BiSb3SeTe5 (Cm), -3% biaxial strain in the (100) plane | HSE06 | calculated bandgap energy 0.0 eV
trigonal manganese germanium nitride (#156) | PBE (remark: not the ground state; doubtful) | density of states N(E) averaged over approximately EF ± 0.2 eV 0.537 states/eV per atom | degree of spin polarisation around EF -33.66 %
monoclinic GeSi2N4 (#11), under uniaxial strain of +2% in the [010] direction | GFN1-xTB (tight binding) | electron effective mass m* 0.98 m₀
hexagonal ZrRh3B2 (#191) | SevenNet-l3i5 (machine-learned potential) | bulk modulus B 231 GPa
tetragonal Ag3CuNi2Sn2 (#115), +1.6% equibiaxial strain in (001), other strain components zero | PBEsol | density of states N(E) averaged over approximately EF ± 0.2 eV 0.456 states/eV per atom | E_strain 6.328 meV atom⁻¹ | direction-averaged in-plane stress σip (positive for tension) 3.905 GPa
antifluorite beryllium carbide, [110] axis strained by +3%, remaining dimensions unchanged | CHGNet 0.3.0 (machine-learned potential) | E_strain 3.778 meV atom⁻¹ | applied uniaxial stress (σ > 0 for tension) 5.764 GPa
NiCu (Pmmn) | PBEsol | density of states N(E) averaged over approximately EF ± 0.2 eV 0.974 states/eV per atom | ⟨vF⟩ 2.312 10⁵ m/s | degree of spin polarisation around EF -46.71 % | largest atomic spin magnetic moment 0.314 μB
hexagonal Hf6NiSb2 (#189), +0.5% isotropic strain within the (0001) plane | PBE | density of states N(E) averaged over approximately EF ± 0.2 eV 0.548 states/eV per atom
monoclinic InAuSb2 (#12) | MACE-MPA-0 (machine-learned potential) | cell volume per atom 26 Å3/atom
tetragonal Ir2Pd (#139), under uniaxial strain of -3% in the [001] direction | PBE | average lateral strain 1.008 %
orthorhombic MnFe2Pd3Ni6 (#25), +2.4% equibiaxial strain in (001), other strain components zero | optB88-vdW | calculated bandgap energy 0.0 eV
CuBiOTe (P4/nmm), -1% biaxial strain in the (001) plane | MACE-MPA-0 (machine-learned potential) | cell volume per atom 20 Å3/atom
trigonal nickel chloride (#164) | MACE-MPA-0 (machine-learned potential) (remark: doubtful: it includes the strain energy of another functional's geometry) | energy difference ΔE with respect to the R-3m phase 7.38 meV atom⁻¹
CsCl-type MnZn | PBE | lattice constant a 3.026 Å | density 7.213 g/cm^3 | avg. NN distance rNN 2.620 Å; vs experimental value: a = 3.07 Å (diffraction)
cubic sodium hexafluoroantimonate (#225), under uniaxial strain of +0.8% in the [110] direction | PBE0@PBE | calculated Eg (direct) 8.215 eV
wurtzite SiGe (P63mc) | PBEsol | calculated Eg (direct) 0.406 eV
Ag2BaMgP2O8 (P-3m1) | PBEsol | C13 65.34 GPa | C33 136.1 GPa | C44 28.94 GPa | Poisson's ratio from the Hill-averaged bulk and shear moduli 0.343 | polycrystalline longitudinal elastic wave velocity vl 5.182 km/s | speed of sound (shear waves, polycrystal) 2.534 km/s
orthorhombic CuPb2Sn2 (#37), at the lattice parameters of AuPb2Sn2 | r2SCAN | calculated bandgap energy 0.0 eV
orthorhombic AuLiAl4 (#66) | PET-OMat-S (machine-learned potential) | cell volume per atom 17 Å3/atom
layered perovskite Sr2MoO4 (#139), under 12 GPa | PBEsol | cell volume per atom 13 Å3/atom
tetragonal SmMn2Si2 (#139) | PBEsol+U | density of states N(E) averaged over approximately EF ± 0.2 eV 1.104 states/eV per atom | degree of spin polarisation around EF 21.67 % | largest atomic spin magnetic moment 5.481 μB
rhombohedral AgCu3Co2Sb2 (#160) | PBEsol | cell volume per atom 15 Å3/atom
tetragonal ordered Hf0.5Zr0.5CO4 (#119), under 1.5 GPa | PBEsol | electron effective mass m* 1.66 m₀
full-Heusler Co2FeAl | PBEsol | total magnetic moment per atom 1.2 Bohr magnetons per atom; vs experimental value: saturation moment per atom 1.38 μB